DFT results

According to SevenNet-l3i5 (machine-learned potential), Cs₂Zn₃N₂Se in P6/mmm, hexagonal has an elastic constant C11 of 82.68 GPa, an elastic constant C12 of 84.64 GPa, an elastic constant C13 of -3.35 GPa, an elastic constant C33 of 24.31 GPa and an elastic constant C44 of -8.12 GPa.
At the DFT (PBEsol) level, Ag2CdGeSe4 in Aem2 shows an energy relative to the I-4 order of 5.176 meV/atom.
According to DFT (r2SCAN), Co₄PtGe in P-6m2, hexagonal has a density of states within about 0.2 eV of the Fermi level of 0.985 states/eV per atom, a spin polarisation near the Fermi level of -66.43 % and a largest spin moment on one atom of 1.990 μB.
According to DFT-LDA, Al2GeSiO7 in Cm (remark: doubtful) has a hole mass (harmonic mean over directions) of 1.855 m_e.
According to WC, YScInN₃ in I4mm, tetragonal (-2% (100) biaxial strain) has a hole mass (harmonic mean over directions) of 0.387 m_e.
When AgCl (Fm-3m) is measured, the highest zone-centre phonon is 105 cm⁻¹ (290 K, far-infrared reflection). According to DFT (PBEsol), rock-salt AgCl in Fm-3m, cubic (remark: without LO-TO splitting) has a highest zone-center phonon frequency of 117 cm-1.
At the DFT (r2SCAN) level, BaSrMn₂O₆ in Fm-3m, cubic (remark: not the ground state) shows a calculated band gap of 0.0 eV.
According to MACE-MPA-0 (machine-learned potential), ordered HgSe₀.₅Te₀.₅ in P-4m2, tetragonal (-4.5% uniaxial deformation along [001]) (remark: without LO-TO splitting) has a highest zone-center phonon frequency of 130 cm-1.